Simulation summary

[PET-MAD-S 1.6 (machine-learned potential)] monoclinic Cd₂KCsAsP in C2/m: shear modulus (Hill average) = 20.41 GPa, Young's modulus (Hill average) = 50.14 GPa, highest zone-centre vibration of the computed cell = 280.1 cm⁻¹, energy of mixing from CsKCd2P2 and CsKCd2As2 in the P-3m1 structure = 1.920 meV/atom, Poisson's ratio (Hill average) = 0.228, longitudinal speed of sound in a polycrystal = 3.610 km/s
[DFT (r2SCAN)] cubic GaAlTa₆ in Pm3̄: volume = 17 Å³ per atom
[HISS+SOC] hexagonal IrGe₂ in P6/mmm (remark: doubtful): mean Fermi velocity = 6.533 10⁵ m/s
[r²SCAN+D3(BJ)] tetragonal YLuPBiO₈ in I4̄m2: formation energy = -2.6 eV per atom
[rSCAN] cubic Co₃VSe₄ in P4̄3m: density of states within about 0.2 eV of the Fermi level = 0.633 states/eV per atom
[DFT-PBEsol] monoclinic GaIn₃S₂Se₄ in Cm: mean electron effective mass = 0.21 electron masses
[DFT (r2SCAN)] trigonal InCuSb in P3m1, lattice fixed to that of AuInSb: mean distance to the nearest neighbour = 2.678 Å, mean distance from the Cu site to its 6 nearest neighbours = 2.718 Å
[MS0] trigonal AlIn₂NP₂ in P3m1: volume = 20 Å³ per atom
[DFT (r2SCAN)] inverse Heusler CoTi₂Ge: shear modulus (Hill average) = 64.56 GPa, Young's modulus (Hill average) = 169.9 GPa, elastic constant C11 = 226.7 GPa, elastic constant C12 = 117.8 GPa, elastic constant C44 = 72.38 GPa, largest spin moment on one atom = 1.587 μB
[hybrid DFT (HSE06)] Y2S2Te in P-3m1: calculated smallest direct gap = 2.891 eV, hole mass (harmonic mean over directions) = 0.392 m_e
[DFT (LDA)] monoclinic SnCaCl₄ in C2/m (remark: doubtful): hole mass (harmonic mean over directions) = 1.072 m_e
[DFT (r2SCAN)] cubic magnesium silicide in Fm3̄m, +2% (111) biaxial strain (remark: without LO-TO splitting): highest zone-center phonon frequency = 290 cm⁻¹ [lab value: unstrained Mg2Si (Fm-3m): highest zone-centre phonon 267 cm⁻¹ (at 300 K)]